Simulation summary

formula, symmetry, system, functional, remark, result, experiment
rutile GeO2(100), "P42/mnm, tetragonal", t_film = 11.0 Å, PBE+D3(BJ), -, ionization energy 8.46 eV, -
NiSi, Pmmn, "(100) surface, 8.9 Å film", PBE, doubtful: it includes the strain energy of another functional's geometry, surface energy per unit area 1.47 J/m^2, -
dhcp Al, -, -, r2SCAN, -, volume per atom 15.9 A^3/atom, Al (Fm-3m): volume 16.60 Å³/atom (diffraction)
FeInS4Sc, "Imma, orthorhombic", -, MACE-MPA-0 (machine-learned potential), -, bulk modulus B0 77 GPa, -